At the DFT (r2SCAN) level, HfTiTa2Ge2 (I4mm) shows an a of 3.827 Å and a c of 14.47 Å.
According to DFT (r2SCAN), PtPdCu2 (Fm-3m) has an a of 5.972 Å, a D_calc of 13.37 g/cc, an average nearest-neighbor distance of 2.586 Å and a separation of the closest pair of atoms of 2.586 Å.
According to DFT (r2SCAN), MgInF5 (C2/c) has an a of 8.658 Å, a b-axis length of 6.376 Å and a c of 7.271 Å.
According to DFT (r2SCAN), Ga_B in Pt3B2 (R-3c) (1 in 16) has an a of 5.973 Å, a c of 12.17 Å, a mean distance between the dopant and its 7 nearest neighbours of 2.549 Å and a ΔV/V (per-atom volumes) of 2.050 %.
According to DFT (r2SCAN), Sn substituting for Hg in stannite Cu2HgGeS4 (I-42m) (1 in 4) has an a of 5.593 Å, a c of 10.34 Å, a mean distance between the dopant and its 4 nearest neighbours of 2.733 Å and a ΔV/V (per-atom volumes) of 1.655 %.
At the DFT (r2SCAN) level, Fr5PtPoO2 (P4/mmm) shows an a of 6.131 Å and a c of 9.969 Å.
As measured, YPd3S4 (Pm-3n) has a = 6.635 Å (cubic NaPt3O4 type, powder, diffraction). At the DFT (r2SCAN) level, YPd3S4 (Pm-3n) shows an a of 6.672 Å.
At the DFT (r2SCAN) level, ScTiNi4Ga2 (P-6m2) shows an a of 4.010 Å and a c of 7.850 Å.
According to DFT (r2SCAN), Sb substituting for P (site 2 of 3) in SrP2 (P21/c) (1 in 24) has an a of 6.183 Å, a b-axis length of 11.99 Å, a c of 7.566 Å, a mean distance between the dopant and its 2 nearest neighbours of 2.549 Å and a ΔV/V (per-atom volumes) of 1.493 %.
According to hybrid DFT (HSE06), Ba2HfO4 (I4/mmm) (remark: doubtful: two programs disagree under PBEsol) has an a of 4.149 Å.
At the DFT-PBEsol level, Sn substituting for Ga (14-fold site) in CrCo4Ga3 (P4/mmm) (16.7% Sn) shows an a of 2.870 Å, a c of 11.47 Å, a mean distance between the dopant and its 14 nearest neighbours of 2.707 Å and a ΔV/V (per-atom volumes) of 3.709 %.
At the DFT (r2SCAN) level, MnPd14Cu (P4/mmm) shows an a of 5.493 Å and a c of 7.806 Å.
According to DFT (r2SCAN), Te_Si in cubic perovskite SrSiO3 (1 in 8) has an a of 3.742 Å, a mean distance between the dopant and its 6 nearest neighbours of 2.063 Å and a ΔV/V (per-atom volumes) of 7.035 %.
According to DFT (r2SCAN), Lu2S2Te (Immm) has an a of 4.083 Å, a b-axis length of 5.264 Å, a c of 13.15 Å, a D_calc of 6.366 g/cc, an average nearest-neighbor distance of 2.735 Å and a mean Lu–neighbor distance (6 nearest neighbors) of 2.783 Å.
When HfN (Fm-3m) is measured, the density is 14 g/cm³ (theoretical density). According to DFT (r2SCAN), HfN (P63/mmc) has an a of 3.170 Å, a c of 10.69 Å, a D_calc of 13.75 g/cc, an average nearest-neighbor distance of 2.244 Å and a separation of the closest pair of atoms of 2.222 Å.
Experiment gives RhBi2 (P-1) a = 6.743, b = 7.03, c = 7.067 Å (295 K, X-ray diffraction, on the paper's own axes). At the DFT (r2SCAN) level, triclinic RhBi2 shows an a of 6.902 Å, a b-axis length of 7.110 Å and a c of 7.129 Å.
At the DFT (r2SCAN) level, Ga7N2P3As2 (P1) shows an a of 3.713 Å, a b-axis length of 6.424 Å and a c of 11.04 Å.
According to DFT (r2SCAN), Ni substituting for Rh in Zr2NbRh (P4/mmm) (1 in 8) has an a of 3.307 Å, a c of 6.893 Å, a mean distance between the dopant and its 8 nearest neighbours of 2.837 Å and a ΔV/V (per-atom volumes) of -0.335 %.
According to DFT (r2SCAN), MgCuP (P63/mmc) has an a of 3.902 Å and a c of 7.041 Å.
According to DFT (r2SCAN), La12In3Al (P4/mmm) has an a of 5.047 Å and a c of 20.25 Å.
At the DFT (r2SCAN) level, Mo2Al (P-3m1) shows an a of 4.421 Å and a c of 2.716 Å.
According to DFT (r2SCAN), Sn_Sb (site 3 of 3) in Al8As5Sb3 (P1) (1 in 6) has an a of 4.094 Å, a b-axis length of 9.347 Å, a c of 11.01 Å, a mean distance between the dopant and its 4 nearest neighbours of 2.628 Å and a ΔV/V (per-atom volumes) of 0.005 %.
At the DFT-PBEsol level, a (100) film of BaAu3Ge (about 12 Å thick (on the ordered crystal's own axes)) shows an a of 4.747 Å, a b-axis length of 10.07 Å, an average nearest-neighbor distance of 2.683 Å and a z_max − z_min of the atomic positions of 9.764 Å.
According to DFT (r2SCAN), Rb_Cs in Cs2NiP2S6 (P21/c) (1 in 8) has an a of 5.952 Å, a b-axis length of 12.81 Å, a c of 9.445 Å, a mean distance between the dopant and its 17 nearest neighbours of 3.913 Å and a ΔV/V (per-atom volumes) of -0.851 %.